Simulation summary

orthorhombic MgZr3N (Pmmm) / MACE-MPA-0 (machine-learned potential) / softest optical mode frequency at q = 0 (negative if unstable) 99.56 cm^-1
hexagonal Nb2IrAl3 (P6_3/mmc) / DFT (PBEsol) / mean density of states in a window of roughly ±0.4 eV centred on E_F 0.529 states/eV per atom
trigonal InGa4AlSb6 (P3m1) / DFT-LDA / average volume per atom 29 Å³ per atom
cubic AgCaCoH6 (F-43m) / LAK / conduction-band effective mass 0.84 mₑ
orthorhombic HfMoN2 (Pnnm) / DFT (PBEsol) / average volume per atom 11 Å³ per atom
rhombohedral ZnSiO3 (R3c) / DFT (r2SCAN) / unit-cell edge length a 4.845 angstrom / unit-cell parameter c 12.36 angstrom / density ρ 5.612 g/cm^3 / average nearest-neighbour interatomic distance 1.817 angstrom / Si–neighbour distance averaged over the 6 closest atoms 1.803 angstrom; vs experiment: ZnSiO3 (ilmenite, R-3): density = 5.253 g/cm³ (X-ray density, powder X-ray diffraction)
trigonal Cd3HgBe2Te6 (P3m1) / SevenNet-0+D3(BJ) (machine-learned potential) (remark: without LO-TO splitting) / maximum zone-center phonon frequency (no LO-TO splitting) 439 cm^-1
cubic Ta3Sb (Pm-3n) / r2SCAN+D3(BJ) / mean density of states in a window of roughly ±0.2 eV centred on E_F 0.366 states/eV per atom
rhombohedral BaTiO3 (R3m), +1% uniaxial strain along [11-20] / DFT (r2SCAN) (remark: doubtful: two programs disagree under PBEsol) / Tr(κ_L)/3 at 300 K 5.588 W m⁻¹ K⁻¹ / c-axis component of the lattice thermal conductivity tensor at 300 K 5.369 W m⁻¹ K⁻¹ / average lattice thermal conductivity of the isotopically pure crystal at 300 K 5.609 W m⁻¹ K⁻¹; vs experiment: unstrained BaTiO3 (P4mm): thermal conductivity = 4.8 W/(m K) (250 K), thermal conductivity = 2.6 W/(m K) (single crystal, along c, 295 K, frequency-domain thermoreflectance)
monoclinic Ba2YAg5S6 (C2/m), +0.5% (010) biaxial strain / DFT (PBEsol) / theoretical minimum direct band gap 1.346 eV
rhombohedral PbSnTe2 (R3m), uniaxially strained by -2.4% along [1-100] / optB88-vdW / theoretical minimum direct band gap 1.010 eV
W2MoS6 (Cm) / HSE06+D3(BJ) / theoretical energy band gap 1.3 eV
Co8Si3Ge (Pm-3m) / DFT (r2SCAN) (remark: doubtful: the run may have ended in a false, metastable or unconverged electronic or spin state) / maximum zone-centre phonon frequency ω_max of the modelled cell 424.9 cm^-1
trigonal InGaAlN3 (P3m1) / DFT (PBEsol) (remark: doubtful) / direction-averaged hole mass m_h (harmonic mean) 0.387 mₑ
WZ InP, uniaxially strained by -2.4% along [11-20] / MACE-MPA-0 (machine-learned potential) (remark: without LO-TO splitting) / maximum zone-center phonon frequency (no LO-TO splitting) 320 cm^-1; vs experiment: unstrained InP (zinc blende (B3), F-43m): highest zone-centre phonon = 306.9 cm⁻¹ (confocal micro-Raman)
rhombohedral Mg2Zn3Se5 (R3m) / revM06 / theoretical energy band gap 4.3 eV
monoclinic Zn3SeTe2 (Cc) / DFT (r2SCAN) / average ε_∞ 7.447 / long-wavelength index of refraction (isotropic average) 2.729
rhombohedral CdZnSn2O6 (R3) / DFT (PBEsol) / softest optical mode frequency at q = 0 (negative if unstable) 107.3 cm^-1
orthorhombic Sr2PtAl (Amm2) / hybrid DFT (HSE06) / heat of formation -0.6 eV per atom
rhombohedral Al8P7As (R3m) / DFT (PBEsol) / heat of formation -0.6 eV per atom
NaHS (I4/m) / hybrid DFT (HSE06) / average volume per atom 18 Å³ per atom
rhombohedral Ba2LuSbO6 (R-3m), constrained to the Ba2LuBiO6 lattice / hybrid DFT (HSE06) / theoretical minimum direct band gap 4.729 eV
tetragonal Y2BiO2 (I4/mmm) / DFT (r2SCAN) / average volume per atom 20 Å³ per atom
Mn2SnNi9 (P-3m1) / DFT (PBEsol) / C13 111.5 GPa / C33 368.7 GPa / C44 80.77 GPa / maximum site-projected spin moment 3.136 μ_B / ν (Hill average) 0.298 / polycrystalline longitudinal sound velocity 5.902 km s⁻¹